Simulation summary

Q: What does DFT (PBEsol) give for CoIrRu$_{4}$Si$_{2}$ (space group P-4m2) (in the Fe$_{4}$IrCoSi$_{2}$ lattice)?
A: The net magnetization is 0.24 Bohr magnetons per atom.

Task: estimate the r2SCAN meta-GGA result for L21 AlCo$_{2}$Mn (biaxial ε$_{∥}$ = -0.8%, (110) plane).
Answer: net magnetization 1.02 Bohr magnetons per atom
Experiment gives unstrained AlCo2Mn (Fm-3m) a saturation moment per atom of 1.018 μB.

Q: What does r2SCAN meta-GGA give for CuFe$_{2}$Ru$_{9}$ (space group P4/mmm) (remark: doubtful)?
A: The net magnetization is 0.05 Bohr magnetons per atom.

Task: estimate the r2SCAN+SOC result for CrCoPt2 (space group P4/mmm) (+4.5% biaxial strain in the (001) plane, other dimensions held) (remark: doubtful: the cells may be in different spin or electronic states, so their differences needn't come from the stated change).
Answer: net magnetization 1.38 Bohr magnetons per atom

Q: What does MS-B86bl give for Fe$_{4}$Ga$_{2}$Ni (space group R-3m) (biaxial ε$_{∥}$ = +1.5%, (0001) plane)?
A: The net magnetization is 1.33 Bohr magnetons per atom.

Task: estimate the WC result for Cs$_{2}$I$_{6}$LiMn (space group P-3m1).
Answer: net magnetization 0.40 Bohr magnetons per atom

Q: What does r2SCAN+SOC give for BaAl2Fe2O7 (space group P63/m) (at 4.5 GPa)?
A: The net magnetization is 0.83 Bohr magnetons per atom.

Task: estimate the DFT (PBEsol) result for AgAuCe$_{2}$Si$_{2}$ (space group P3m1) (under uniaxial strain of -4.5% in the [1-100] direction, other dimensions fixed).
Answer: net magnetization 0.29 Bohr magnetons per atom

Q: What does DFT-LDA give for Au$_{2}$CoSc$_{3}$ (space group P4/mmm)?
A: The net magnetization is 0.03 Bohr magnetons per atom.

Task: estimate the HSE06 hybrid DFT result for Ru2FeAl (space group Fm-3m) (-1.6% biaxial strain in the (110) plane) (remark: not the ground state).
Answer: net magnetization 0.80 Bohr magnetons per atom

Q: What does AM05+SOC give for AlMn$_{2}$ (space group P-62m)?
A: The net magnetization is 0.93 Bohr magnetons per atom.

Task: estimate the DFT (PBEsol) result for CoTi (space group Pm-3m) (+2% biaxial (110) strain at constant perpendicular cell length).
Answer: net magnetization 0.38 Bohr magnetons per atom

Task: estimate the HSE06 hybrid DFT result for GaMnPd$_{2}$ (space group Fm-3m).
Answer: net magnetization 1.14 Bohr magnetons per atom

Task: estimate the TASK result for ordered Mg$_{1.5}$Zn$_{0.5}$VO$_{4}$ (space group R-3m).
Answer: net magnetization 0.14 Bohr magnetons per atom

Task: estimate the r2SCAN meta-GGA result for Cl$_{6}$Cr$_{2}$Mg (space group C2/m).
Answer: net magnetization 0.89 Bohr magnetons per atom

Q: What does vdW-DF-cx give for BaFeLaO$_{6}$Sn (space group Pc) (remark: not the ground state)?
A: The net magnetization is 0.50 Bohr magnetons per atom.

Q: What does HSE06 hybrid DFT give for Co2Ga2Se5 (space group P-3m1) (on the lattice of Mn2Ga2Se5)?
A: The net magnetization is 0.22 Bohr magnetons per atom.

Task: estimate the r2SCAN+rVV10 result for Hf2VSe3Te3 (space group P3m1).
Answer: net magnetization 0.14 Bohr magnetons per atom

Task: estimate the vdW-DF-cx result for FeMn$_{2}$Si$_{2}$ (space group Immm) (in the FeTi$_{2}$Si$_{2}$ lattice).
Answer: net magnetization 1.37 Bohr magnetons per atom

Q: What does r2SCAN meta-GGA give for NpGa3 (space group P4/mmm) (+1.5% uniaxial strain along [110]) (remark: not the ground state)?
A: The net magnetization is 0.00 Bohr magnetons per atom.

Task: estimate the DFT (PBEsol) result for CuGe$_{2}$Mn$_{5}$ (space group Amm2).
Answer: net magnetization 1.06 Bohr magnetons per atom

Task: estimate the OFR2 result for AuMn$_{3}$N (space group P-4m2).
Answer: net magnetization 0.00 Bohr magnetons per atom

Q: What does OFR2 give for InPt$_{2}$U (space group I4/mmm) (biaxial ε$_{∥}$ = +2%, (001) plane)?
A: The net magnetization is 0.00 Bohr magnetons per atom.

Q: What does SCAN give for CrCsTe$_{2}$ (space group R3m) (at 0.5 GPa)?
A: The net magnetization is 0.75 Bohr magnetons per atom.